DFT-LDA run on Ag (#225) finished: mean Fermi velocity = 14.63 10⁵ m/s, shear modulus (Hill average) = 39.32 GPa, Young's modulus (Hill average) = 107.6 GPa, elastic constant C11 = 160.8 GPa, elastic constant C12 = 124.5 GPa, elastic constant C44 = 65.58 GPa; vs measured: shear modulus = 30 GPa (bulk), Young's modulus = 80 GPa (fcc, 293 K), C11 = 124 GPa (single crystal, 300 K), C12 = 89.4 GPa (single crystal), C44 = 45.4 GPa (cubic, 298 K)
DFT (PBE) run on ZrGa2-type Al2Ti, biaxially strained by -2.4% in the (001) plane finished: density of states within about 0.2 eV of the Fermi level = 0.417 states/eV per atom, energy relative to the unstrained cell = 12.95 meV/atom, mean in-plane stress, positive in tension = -5.667 GPa
DFT-LDA run on Ni3PdCo2Fe2 (#25), shear strain of +4.5% between the [100] and [010] directions finished: net magnetic moment = 1.38 μB/atom
SevenNet-0 (machine-learned potential) run on Te2SO9 (#65), under 16 GPa finished: volume = 12.1 Å³/atom
PET-OMat-S (machine-learned potential) run on nickeline (NiAs) (#194), biaxially strained by -1% in the (10-10) plane finished: volume = 14.3 Å³/atom; vs measured: unstrained NiAs (P63/mmc): volume = 14.07 Å³/atom (diffraction)
DFT (PBE) run on PbLa4Sb2 (#122) finished: volume = 33.4 Å³/atom
WC run on PtLi2 (#191) (remark: doubtful) finished: density of states within about 0.2 eV of the Fermi level = 0.234 states/eV per atom
HSE03 run on normal spinel SnMg2O4, under 5 GPa finished: theoretical smallest direct gap = 3.597 eV
rev-vdW-DF2 run on SnSiO4 (#65), shear strain of +2.25% between the [001] and [010] directions finished: hole mass (harmonic mean over directions) = 1.553 m_e, energy relative to the unstrained cell = 1.140 meV/atom, shear stress = 1.583 GPa
MACE-MPA-0 (machine-learned potential) run on TaMo2CrN4 (P3m1) finished: formation energy = -0.57 eV/atom
PET-OMat-S (machine-learned potential) run on AlIn6P3Sb4 (#160), under 1 GPa finished: lowest optical phonon at the zone centre (negative if imaginary) = 21.46 cm⁻¹
Tersoff (force field) run on GeSi3 (#10), +2.4% biaxial (001) strain at constant perpendicular cell length finished: energy relative to the unstrained cell = 15.65 meV/atom, mean in-plane stress, positive in tension = 4.806 GPa
DFT (PBEsol) run on Ni6FeMn (#123) finished: net magnetic moment = 1.20 μB/atom
DFT (PBEsol) run on Mg2SiO4 (#164), biaxially strained by +1.5% in the (10-10) plane (remark: without LO-TO splitting) finished: highest zone-center phonon frequency = 932 cm-1; vs measured: unstrained Mg2SiO4 (spinel, Fd-3m): highest zone-centre phonon = 837 cm⁻¹ (powder, micro-Raman)
DFT (PBEsol) run on Ga2BSbAs2 (#156) finished: hole mass (harmonic mean over directions) = 0.127 m_e, shear modulus (Hill average) = 52.17 GPa, Young's modulus (Hill average) = 127.9 GPa, elastic constant C11 = 154.1 GPa, elastic constant C12 = 41.50 GPa
PBE+D3(BJ) run on Janus SnSSe finished: volume = 23.9 Å³/atom